Simulation summary

AgCd2GaS4 in Pmn2_1, #31 by HSE06 -> calculated least direct gap 2.22 eV, calculated band gap with spin-orbit coupling 2.21 eV [expt.: optical gap 2.15 eV (orthorhombic, 300 K), band gap 2.28 eV (single crystal, 297 K, optical absorption edge)]